YRh5 (P6/mmm): calculated and measured properties

Lattice constant c. Calculations give 4.267 Å with DFT-PBEsol. In the lab it is 4.294 Å (diffraction).

Lattice constant a. Calculations give 5.148 Å with DFT-PBEsol. Measurements give 5.141 Å (diffraction).

Volume. Calculations give 16.64 Å³/atom with rSCAN, 17 Å³/atom with DFT-PBE, 16.68 Å³/atom with the RPA on the volume (on r2SCAN's orbitals), 16.46 Å³/atom with r2SCAN+rVV10, 16.05 Å³/atom with DFT (LDA), 17.24 Å³/atom with SevenNet-0 (machine-learned potential), 16.34 Å³/atom with DFT-PBEsol, 16.63 Å³/atom with DFT-r2SCAN and 17.25 Å³/atom with SevenNet-l3i5 (machine-learned potential). Measurements give 16.38 Å³/atom (diffraction).

Band gap. Calculations give 0.00 eV with DFT-PBEsol, 0.00 eV with rSCAN, 0.00 eV with DFT-PBE, 0.00 eV with DFT (LDA), 0.00 eV with WC, 0.00 eV with r2SCAN+rVV10 and 0.00 eV with DFT-r2SCAN. Measurements give 0 eV (a metal, no gap).